Simulation summary

Compound, Space group, Theory, Average volume per atom [Å³/atom], experiment
CaZnSSe, "P6₃mc, #186", MACE-MPA-0 (machine-learned potential), 27.7, -
cubic aluminium arsenide, -, AM05, 23.0, volume 22.67 Å³/atom (diffraction)
CuHg2GaSe4, Ama2, GGA-PBEsol, 25.0, -
intermetallic Co₂Pt₇, "P-31m, #162", HSE06 hybrid DFT, 14.7, -